CErInNb (space group P6_3mc); r²SCAN; electronic density of states near the Fermi level (within about 0.2 eV) 0.363 states/eV per atom; spin polarization near the Fermi level -6.75 %; max. atomic spin moment m_s 2.962 μB
InPPt2 (space group Pmn2_1), uniaxially strained by +1% along [001]; PET-OMAD-S (machine-learned potential); mean atomic volume 16.8 Å^3/atom
PdMg (space group R-3m); WC; calculated band gap 0.00 eV
ScAlO3 (space group Imma); r²SCAN; hole effective mass (harmonic mean over directions) 1.312 m₀
FeMnNi6 (space group P4/mmm), (001) biaxial strain, ε = +1.6%; PET-OMat-S (machine-learned potential); mean atomic volume 11.3 Å^3/atom
VAsCl, sheet; LDA; total magnetic moment per atom 0.27 μB per atom
ordered NiS0.5Se0.5 (space group P-6m2); PBE (remark: without LO-TO splitting); highest optical phonon frequency at Γ 222 cm⁻¹
Pd2Pt (space group P-3m1); LAK; electronic density of states near the Fermi level (within about 0.2 eV) 1.759 states/eV per atom; mean Fermi velocity ⟨v_F⟩ 3.200 10⁵ m/s
ordered Ta0.5Nb0.5S2 (space group P-6m2), (0001) biaxial strain, ε = +0.8%; rVV10 (remark: without LO-TO splitting); highest optical phonon frequency at Γ 378 cm⁻¹
LiNbS3 (space group R-3), uniaxial strain ∥ [1-100]: +1.5%, transverse dimensions constant; HSE06@PBE; calculated E_g (direct) 2.164 eV
ordered Ge0.8Si0.2 (space group Imma), (010) biaxial strain, ε = -0.75%; PBEsol; longest Ge bond length in the first coordination shell 2.448 Å; strain perpendicular to the (010) plane 0.377 %
AlAsBSb (space group Pmm2), fixed BAlPSb cell; PBE; nearest-neighbor distance averaged over all atoms 2.228 Å; mean distance between the arsenic site and the 2 closest atoms 2.112 Å
Co3Ge2SiTi3 (space group P-6), at a pressure of 4 GPa; LDA (VWN); electronic density of states near the Fermi level (within about 0.2 eV) 0.762 states/eV per atom
ordered W0.5Mo0.5SSe (space group P3m1), (0001) biaxial strain, ε = -4.5%; PBE+D3(BJ); static dielectric constant κ 13.7
O2Si (space group C2), (001) biaxial strain, ε = +0.75%; PBE; longest Si bond length in the first coordination shell 1.654 Å; strain perpendicular to the (001) plane -0.587 %
scheelite-type PbWO4 (space group I41/a), at 6 GPa; r²SCAN; mean atomic volume 14.1 Å^3/atom; vs experimental value: PbWO4 (I41/a) at ambient pressure: volume = 15.04 Å³/atom (290 K, diffraction)
full-Heusler Co2ZrGa (space group Fm-3m); r²SCAN; bulk modulus B 172 GPa
PdTe2 (space group Pa-3); r²SCAN; longitudinal acoustic velocity (polycrystalline average) 3.659 km/s; transverse wave speed c_T in a polycrystalline solid 1.744 km/s; Debye temperature (elastic) 200.4 K; vs experimental value: PdTe2 (trigonal CdI2 type, P-3m1): Debye temperature = 202 K (single crystal, calorimetric, thermal relaxation calorimetry)
GeO8Ti3 (space group P3m1), (11-20) biaxial strain, ε = +2%; optB88-vdW; mean atomic volume 24.2 Å^3/atom
Ag5CuGe2 (space group Pmm2); PBEsol; calculated band gap 0.00 eV
defect chalcopyrite Al2CdS4, (110)-plane biaxial strain: +2.4%, cell clamped out of plane; PBEsol+D3; m_e* 0.26 m₀
wurtzite-stannite CdCu2GeS4; r²SCAN; a-axis lattice constant 7.702 Å; lattice constant b 6.538 Å; unit-cell parameter c 6.294 Å; mass density 4.614 g cm⁻³; nearest-neighbor distance averaged over all atoms 2.295 Å; vs experimental value: a = 7.702, b = 6.549, c = 6.293 Å (orthorhombic wurtzite-like, diffraction, on the paper's own axes), density = 4.595 g/cm³ (wurtz-stannite, 300 K, X-ray)
Pd2SbHg (space group Fm-3m); r²SCAN; bulk modulus B 123 GPa
NiPt (space group P4/nmm); PBE; c-axis Drude plasma frequency 5.511 eV; direction-averaged ρλ 6.065 10⁻¹⁶ Ω m²; (ρλ)_ab 5.644 10⁻¹⁶ Ω m²; ρλ figure of merit for c-axis transport 7.129 10⁻¹⁶ Ω m²